DFT results

Within GGA-PBEsol, ZrSiS (P4/nmm, No. 129) is found to have a cell volume per atom of 17 Å³/atom. As measured, it has a volume of 16.95 Å³/atom (diffraction).

Te2As2S (C2/m) (+1.2% biaxial strain in the (100) plane) was studied in PBE+D3(BJ), where its cell volume per atom equals 25 Å³/atom.

PtPdGeSi (P21/m) (-1% biaxial strain in the (100) plane) was studied in CHGNet 0.3.0 (machine-learned potential), where its cell volume per atom equals 16 Å³/atom.

Nb3AlC2 (P6_3/mmc, No. 194) (ε_biax = -1% in the (0001) plane) was studied in r²SCAN, where its cell volume per atom equals 13 Å³/atom.

Within PBE+D3(BJ), PtCdSb3 (I4mm) is found to have a cell volume per atom of 23 Å³/atom.

InAlSn4As2 (P-6m2) was studied in SevenNet-0 (machine-learned potential), where its cell volume per atom equals 27 Å³/atom.

Within GFN1-xTB (tight binding), Ti2NbMoS8 (C2/m, No. 12) (ε_biax = -0.5% in the (100) plane) is found to have a cell volume per atom of 17 Å³/atom.

Within SevenNet-l3i5 (machine-learned potential), ScBa2NbO6 (P4/mmm, No. 123) is found to have a cell volume per atom of 15 Å³/atom.

Within GGA-PBE, C1b AuMnSb (remark: not the ground state) is found to have a cell volume per atom of 22 Å³/atom. In experiments on it, the volume is 21.58 Å³/atom (diffraction).

In2S3 (Cc, No. 9) was studied in r²SCAN, where its cell volume per atom equals 27 Å³/atom. In experiments on In2S3 (R-3c), the volume is 21.83 Å³/atom (diffraction).

Within GGA-PBE, Ho2Fe4Si5 (Ibam, No. 72) is found to have a cell volume per atom of 14 Å³/atom.

Within SevenNet-l3i5 (machine-learned potential), Sc2CaZrO6 (R3, No. 146) is found to have a cell volume per atom of 13 Å³/atom.

Within PET-MAD-S 1.6 (machine-learned potential), HfZrSi2O8 (I-4) (-1% uniaxial strain along [001]) is found to have a cell volume per atom of 10 Å³/atom.

Within rev-vdW-DF2, PtSnTa2Se8 (P3m1, No. 156) is found to have a cell volume per atom of 23 Å³/atom.

TaTiC2 (P6_3mc, No. 186) (pressure: 5 GPa) was studied in optB88-vdW, where its cell volume per atom equals 12 Å³/atom.

Ni2Cu3 (R-3m) (+3% uniaxial strain along [0001]) was studied in EAM (force field), where its cell volume per atom equals 12 Å³/atom.